Computed values

At the PET-OMat-S+D3(BJ) (machine-learned potential) level, rhombohedral PbTiI₆ (R3) shows a compression modulus of 12 GPa.

At the DFT (PBE) level, Cs2RbCl3 (I4/mmm) shows a compression modulus of 13 GPa.

In experiments on CdTe (F-43m), the bulk modulus is 42.4 GPa. According to DFT (PBE), wurtzite cadmium(II) telluride (initial space group Cmc21) has a compression modulus of 36 GPa.

According to PET-OMat-S (machine-learned potential), Ni2InSb (Immm) has a compression modulus of 104 GPa.

According to MACE-MPA-0+D3(BJ) (machine-learned potential), rhombohedral AgCu₃O₂ (R3̄m) has a compression modulus of 91 GPa.

At the PET-OMat-S (machine-learned potential) level, trigonal Ru₄Pd (P3̄m1) shows a compression modulus of 259 GPa.

According to PET-OMAD-S (machine-learned potential), monoclinic SiGe (Cm) has a compression modulus of 76 GPa.

According to PET-OMat-S (machine-learned potential), Ga2AlPAs2 (Imm2) has a compression modulus of 67 GPa.